Calculated properties

DFT-r2SCAN predicts that Au₄I₃Cl (space group #35) has an electronic permittivity of 6.20.
DFT-r2SCAN predicts that SnB6O4N4 (space group P1) has a density of 3.12 g/cm³, an energy above competing phases of 55 meV/atom and a cohesive energy of 6.45 eV/atom.
r2SCAN+rVV10 gives RbIrPb3 (space group P63/mmc) a shear modulus of 21 GPa and a Young's modulus of 52 GPa.
DFT-PBEsol predicts that Ti₃AuN (space group #221) has a density of 8.62 g/cm³ and a states at Fermi level of 1.16 per eV per atom.
DFT-PBE gives Mg2TaVIr4 (space group R-3m) a magnetic moment of 0.21 μB per atom.
DFT-r2SCAN predicts that EuYON (space group #129) has a largest atomic moment of 6.56 μB, a magnetisation of 0.00 T, a size of the spin polarisation at Fermi level of 0.0 % and a lead of parallel spins over the best other order of -5 meV per magnetic atom.
DFT-r2SCAN predicts that W₂Re₃Co₃B₄ (space group #6) has a density of 15.16 g/cm³, an energy above competing phases of 106 meV/atom, a cohesive energy of 6.67 eV/atom and a states at Fermi level of 0.50 per eV per atom.
DFT-HSE06 predicts that RbNa₃O₂ (space group #11) has a calculated least direct gap of 3.35 eV.
r2SCAN+U+rVV10 gives Cs₂MnBr₄ (cesium tetrabromomanganate(II)) (space group #62) a density of 3.99 g/cm³ and an energy above competing phases of 23 meV/atom. Experimentally, it has a density of 3.92 g/cm³ (orthorhombic, X-ray density).
DFT-r2SCAN gives BaHgSn (space group P63/mmc) a bulk modulus of 36 GPa.
DFT-r2SCAN predicts that ZnAl₂SnN₄ (space group #121) has a formation energy of -0.83 eV per atom.
r2SCAN+U fit to orders, Monte Carlo predicts that NiCrO(PO₄) (space group #15) (transition: Curie) has a Curie temperature by the fit to orders of 31 K.
r2SCAN+U+rVV10 fit to orders, Monte Carlo gives Rb₃Mn₂Cl₇ (space group #139) a Néel temperature by the fit to orders of 66 K. When it is measured, the Néel temperature is 64.5 K (Sr3Ti2O7 type, three-dimensional ordering, approximate).
r2SCAN+rVV10 gives LuOF (space group R-3m) a density of 8.69 g/cm³, an energy above competing phases of 125 meV/atom and a cohesive energy of 6.85 eV/atom.
DFT-HSE06 predicts that Sc₂SbS₃Br₃ (space group #11) has a calculated least direct gap of 2.48 eV.
DFT-r2SCAN gives Bi₂TcO₅ (space group #15) a largest atomic moment of 1.65 μB, a magnetisation of 0.00 T and a lead of parallel spins over the best other order of -63 meV per magnetic atom.
HSEsol gives Cs₂PdBr₅ (space group #123) a calculated least direct gap of 1.47 eV, a density of 4.35 g/cm³ and an energy above competing phases of 6 meV/atom.
DFT-HSE06 gives Nb2Mo2O11 (space group C2/m) a calculated band gap of 3.20 eV.
DFT-r2SCAN predicts that Hf₄Ta₂N₅ (space group #166) has a shear modulus of 136.1 GPa and a Young's modulus of 352 GPa.
DFT-r2SCAN gives Li5Mg3Pt8 (space group Pm-3m) a volume of 13.7 Å³ per atom.
DFT-PBE predicts that SnSe₂ (tin diselenide) (space group #58) has a density of 5.56 g/cm³, a cohesive energy of 2.98 eV/atom and a states at Fermi level of 0.04 per eV per atom. As measured, SnSe2 (P-3m1) has a cohesive energy of 3.03 eV per atom (heats of formation). As measured, SnSe2 (trigonal, P-3m1) has a density of 6.01 g/cm³.
r2SCAN+U+rVV10 predicts that MnNbI₆ (space group #146) (remark: the magnetic order is undecided) has a magnetic moment of 0.75 μB per atom.
DFT-r2SCAN gives CuBS₃ (space group #9) a magnetic moment of 0.00 μB per atom.
r2SCAN+U gives PdMoF7 (space group Imma) a formation energy of -2.20 eV per atom.
r2SCAN+rVV10 gives BaPd₂S₄ (space group #11) a formation energy of -1.01 eV per atom.
DFT-PBEsol predicts that TbLuCF₂ (space group #156) has a volume of 14.0 Å³ per atom.
r2SCAN+rVV10 gives KH₄BO₄ (space group #82) a density of 1.97 g/cm³, an energy above competing phases of 46 meV/atom and a cohesive energy of 4.42 eV/atom.
r2SCAN+rVV10 gives HgO (mercuric oxide) (space group #194) a density of 12.52 g/cm³, an energy above competing phases of 220 meV/atom, a cohesive energy of 2.02 eV/atom and a states at Fermi level of 0.24 per eV per atom. Measurements on HgO (orthorhombic, Pnma) find a density of 11.23 g/cm³. Measurements on HgO (rhombic, Pnma) find a cohesive energy of 2.0619 eV per atom (0 K).
DFT-r2SCAN gives Na₂NiTiO₄ (space group #10) a volume of 10.4 Å³ per atom.
DFT-PBE gives NbRhSi (space group Pnma) a volume of 14.8 Å³ per atom. Experimentally, it has a volume of 14.48 Å³/atom (diffraction).
r2SCAN+U predicts that CoRuCl₆ (space group #5) has a volume of 24.6 Å³ per atom.
DFT-r2SCAN predicts that CuCoSnS₄ (space group #74) has a density of 4.92 g/cm³, an energy above competing phases of 3 meV/atom and a cohesive energy of 3.88 eV/atom.